{"formula": "IrPb", "sg": "P6₃/mmc", "xc": "DFT-PBEsol", "mean atomic volume [Å³ per atom]": 21, "measured": "volume 19.21 Å³/atom (diffraction)"}
{"formula": "SnGe₂Si₂", "sg": "R3m", "xc": "DFT-PBEsol", "K0 [GPa]": 68}